formula; symmetry; case; theory; result; measured
rhombohedral Ba2BiTaO6; -; -; AM05; calculated minimum direct band gap 2.504 eV; Ba2BiTaO6 (R-3): band gap = 3.2 eV (film, 40 nm, optical absorption)
HgZn6Te7; I-4m2; -; HSE; calculated minimum direct band gap 1.696 eV; -
C3H7NO2; P-1; -; DD-PBE0; calculated minimum direct band gap 10.08 eV; -
C10H10F6IN2P; C2/m; -; RS-DDH; calculated minimum direct band gap 6.521 eV; -
ZnCN2; P63/mmc; -; HSE; calculated minimum direct band gap 3.222 eV; -
Ba2Cd2AsSbF2; P4mm; in the Ba2Zn2AsSbF2 lattice; MGGAC; calculated minimum direct band gap 1.497 eV; -
HAlS2; Pmn21; -; evGW0@r2SCAN; "calculated minimum direct band gap 3.534 eV; median energy of optical transitions 8.998 eV"; -
ZrMo2O8 (zirconium molybdenum oxide); P-3m1; +2% axial strain along [1-100] at fixed cross-section; DD-RSH-CAM; calculated minimum direct band gap 6.263 eV; -
SNF; P-421c; -; GW (G0W0 from r2SCAN); "calculated minimum direct band gap 6.235 eV; median energy of optical transitions 11.93 eV"; -
MgGa2SSe3; P1; +2% uniaxial strain along [001], other dimensions held; HSE; "calculated minimum direct band gap 2.985 eV; strain-induced change in total energy 2.307 meV/atom; applied uniaxial stress (σ > 0 for tension) 1.553 GPa"; -
C16H2Br2F10N4; P-1; -; HISS; "calculated minimum direct band gap 3.285 eV; hole effective mass (harmonic mean over directions) 3.225 m_0"; -
KCN5O2; Cc; -1.5% (001) biaxial strain; GLLB-SC; calculated minimum direct band gap 4.708 eV; -
Na2LaSbSe4; P2/m; -; r²SCAN; calculated minimum direct band gap 1.695 eV; -
ZnTa2O6; P42/mnm; -; HSE; "calculated minimum direct band gap 4.429 eV; median energy of optical transitions 8.647 eV"; ZnTa2O6 (Pbcn): band gap = 4.36 eV
MgCdHg2S4; P3m1; on the lattice of MgCdHg2Se4; HSE; calculated minimum direct band gap 0.854 eV; -
zircon-type LuVO4; I4_1/amd; +1% axial strain along [110] at fixed cross-section; HSE; calculated minimum direct band gap 4.441 eV; unstrained LuVO4 (I41/amd): band gap = 3.79 eV (normal-incidence reflectance maximum)
C2H12N12O4; C2/c; at 2 GPa; HSE06+D3; calculated minimum direct band gap 3.334 eV; -
ordered Cd0.5Zn0.5GeAs2; I-4; +1.6% axial strain along [001] at fixed cross-section; HSE; "calculated minimum direct band gap 0.650 eV; strain-induced change in total energy 1.816 meV/atom; applied uniaxial stress (σ > 0 for tension) 1.505 GPa"; -
PbScAuSe3 (lead scandium gold selenide); P2_1/m; -; HSE; calculated minimum direct band gap 0.911 eV; -
K2SrPbI6 (potassium strontium lead iodide); Fm-3m; -; DD-r2SCANH; calculated minimum direct band gap 4.979 eV; -
ordered Y3Sc0.5Ga0.5N4; P2/m; -; GW (G0W0 from HSE06); "calculated minimum direct band gap 1.283 eV; median energy of optical transitions 5.913 eV"; -
β-MoSi2; -; -1.5% axial strain along [11-20] at fixed cross-section; Hartree-Fock; calculated minimum direct band gap 5.953 eV; -
C6H14N4O4Te2; P-1; at 0.5 GPa; rev-vdW-DF2; calculated minimum direct band gap 1.603 eV; -
MgSc2SiN4; I-42m; -; r²SCAN; calculated minimum direct band gap 3.347 eV; -